Simulation summary

According to GGA-PBEsol, CoNi3B2 (space group Fmm2) has a heat of formation of -0.3 eV atom⁻¹.
According to r2SCAN+D3(BJ), Li3Cd (space group Fm-3m) (remark: doubtful: it includes the strain energy of another functional's geometry) has a heat of formation of -0.2 eV atom⁻¹.
At the GGA-PBE level, InGaSe3 (space group R3c) shows a heat of formation of -0.4 eV atom⁻¹.
At the r²SCAN level, MgZnSi2N4 (space group Pc) (remark: doubtful: it includes the strain energy of another functional's geometry) shows a heat of formation of -1.2 eV atom⁻¹.
According to GGA-PBE, BaLaFe2O6 (space group Fm-3m) (remark: doubtful: it includes the strain energy of another functional's geometry) has a heat of formation of -2.2 eV atom⁻¹.
According to LDA, w-boron nitride has a heat of formation of -1.6 eV atom⁻¹. Experimentally, it has a formation enthalpy of -263.2 kJ/mol, or -1.364 eV/atom (powder, 298.15 K, fluorine bomb calorimetry).
According to LDA, Ga6Te4SeS (space group Cm) (remark: doubtful: it includes the strain energy of another functional's geometry) has a heat of formation of -0.4 eV atom⁻¹.
According to PBE+D3, potassium phosphide (space group P6_3/mmc) (remark: doubtful: it includes the strain energy of another functional's geometry) has a heat of formation of -0.3 eV atom⁻¹.
At the SevenNet-l3i5 (machine-learned potential) level, alpha-stannous oxide (remark: doubtful: it includes the strain energy of another functional's geometry) shows a heat of formation of -1.3 eV atom⁻¹. Measurements on it find a formation enthalpy of -285.8 kJ/mol (298 K, Barin thermochemical tables).
At the PET-OMAD-S (machine-learned potential) level, ZrSi2N4 (space group Pm) shows a heat of formation of -1.1 eV atom⁻¹.
According to GGA-PBEsol, BaLi2GeSe4 (space group I-42m) has a heat of formation of -1.2 eV atom⁻¹.
At the GGA-PBEsol level, Si3GeSn2 (space group P3m1) shows a heat of formation of 0.1 eV atom⁻¹.
According to MS2, HfFePb (space group P-62m) (remark: doubtful: it includes the strain energy of another functional's geometry) has a heat of formation of 0.1 eV atom⁻¹.
According to LDA, Pb4S3O (space group Pm) (remark: doubtful: it includes the strain energy of another functional's geometry) has a heat of formation of -0.6 eV atom⁻¹.
At the GGA-PBE level, La2MgIn9 (space group P-3m1) shows a heat of formation of -0.3 eV atom⁻¹.
According to LDA, a two-dimensional structure of Ti2N2ClBr (space group Pmm2) (layer count 1) (remark: doubtful: it includes the strain energy of another functional's geometry) has a heat of formation of -2.0 eV atom⁻¹.